{"compound": "trigonal HgSeSnTe", "space_group": "P3m1, No. 156", "method": "rVV10", "cell volume per atom [Å^3/atom]": 34.2}
{"compound": "trigonal PtSe6SnTi", "space_group": "P312, No. 149", "method": "SCAN+rVV10", "cell volume per atom [Å^3/atom]": 24.1}
{"compound": "orthorhombic Mo3Se8Ta", "space_group": "Imm2, No. 44", "method": "rev-vdW-DF2", "cell volume per atom [Å^3/atom]": 20.8}
{"compound": "rhombohedral Si2TaTi", "space_group": "R-3m, No. 166", "method": "PET-MAD-S 1.6 (machine-learned potential)", "cell volume per atom [Å^3/atom]": 16.5}
{"compound": "orthorhombic BiPSr2Zn", "space_group": "Cmc21, No. 36", "system": "at a pressure of 8 GPa", "method": "SOGGA11", "cell volume per atom [Å^3/atom]": 26.2}
{"compound": "orthorhombic AuBi", "space_group": "Pmma, No. 51", "method": "SCAN+rVV10", "cell volume per atom [Å^3/atom]": 24.1}
{"compound": "triclinic C18H12N2Se2", "space_group": "P-1, No. 2", "method": "HSE06+D3(BJ)", "remark": "doubtful: it relaxed to a cell whose proportions differ from the given one's by over 8%", "cell volume per atom [Å^3/atom]": 10.8}
{"compound": "hexagonal CCdFO3Rb", "space_group": "P-6m2, No. 187", "experiment": "CCdFO3Rb (P-6c2): volume = 15.23 Å³/atom (293 K, diffraction)", "method": "r2SCAN meta-GGA", "cell volume per atom [Å^3/atom]": 14.7}
{"compound": "trigonal GaIn7Se5Te3", "space_group": "P3m1, No. 156", "system": "(0001) in-plane biaxial strain of +1.5%", "method": "HSE06+D3", "cell volume per atom [Å^3/atom]": 32.5}
{"compound": "ScCdIn2", "space_group": "P4/mmm", "method": "r2SCAN meta-GGA", "cell volume per atom [Å^3/atom]": 22.0}
{"compound": "hexagonal AgAsCa", "space_group": "P-6m2, No. 187", "experiment": "AgAsCa (P-62m): volume = 21.32 Å³/atom (diffraction)", "method": "SCAN", "cell volume per atom [Å^3/atom]": 22.7}
{"compound": "tetragonal CdNaSi", "space_group": "P4/nmm, No. 129", "method": "DFT (PBEsol)", "cell volume per atom [Å^3/atom]": 22.4}
{"compound": "tetragonal BaCd3Mg2", "space_group": "P4/mmm, No. 123", "method": "HSE06 hybrid DFT", "cell volume per atom [Å^3/atom]": 26.6}
{"compound": "triclinic AuClCs4I2", "space_group": "P-1, No. 2", "method": "DFT (PBEsol)", "cell volume per atom [Å^3/atom]": 49.9}
{"compound": "Rb2SeCl6", "space_group": "Fm-3m", "experiment": "volume = 27.59 Å³/atom (diffraction)", "method": "HSE06 hybrid DFT", "cell volume per atom [Å^3/atom]": 29.5}
{"compound": "orthorhombic KNbO3", "experiment": "volume = 12.94 Å³/atom (diffraction)", "method": "MACE-MPA-0 (machine-learned potential)", "cell volume per atom [Å^3/atom]": 13.7}